Computed values

Crystal	Space group	Method	Remark	Result	experimental value
VMg2O4	No. 141	GW (G0W0 from HSE06)	-	calculated least direct gap 3.40 eV; calculated band gap with spin-orbit coupling 3.42 eV; distance between the two spins' valence tops 2.80 eV; distance between the two spins' conduction bottoms 0.68 eV; quasiparticle weight at valence top 0.77; quasiparticle weight at conduction bottom 0.76	-
WTaBa2O6	No. 225	HSE	-	calculated least direct gap 1.36 eV	-
FeSrO3	No. 20	HSE	-	calculated least direct gap 1.04 eV	-
CaP	No. 189	r²SCAN	-	calculated least direct gap 1.36 eV	-
Cs3Mg2CdCl9	P-3m1	HSE	-	calculated least direct gap 4.79 eV; calculated band gap with spin-orbit coupling 4.60 eV	-
C2H3O3PPb	No. 148	HSE	-	calculated least direct gap 5.11 eV; calculated band gap with spin-orbit coupling 5.00 eV; calculated least direct gap with spin-orbit coupling 5.00 eV	-
Bi2FeCrO6	R3	HSE	-	calculated least direct gap 2.70 eV; calculated band gap with spin-orbit coupling 2.65 eV	Bi2FeCrO6 (phase not stated): band gap 1.5 eV (solar cell absorber, gap depends on Fe/Cr ordering); Bi2FeCrO6 (alloy, R3c): band gap 2.7 eV (film, optical transmission)
NdFeO3	Pnma	HSE	4f levels left out	calculated least direct gap 3.64 eV	optical gap 2.06 eV (orthorhombic)
UY2Cs2Te6	No. 12	HSE	-	calculated least direct gap 1.81 eV	-
InFeO3	No. 148	r2SCAN+U	-	calculated least direct gap 2.54 eV	-
Al3DyC3	No. 194	r²SCAN	4f levels left out	calculated least direct gap 1.08 eV	-
PtK2Cl3F	No. 38	HSE	-	calculated least direct gap 3.37 eV; calculated band gap with spin-orbit coupling 3.08 eV; calculated least direct gap with spin-orbit coupling 3.22 eV	-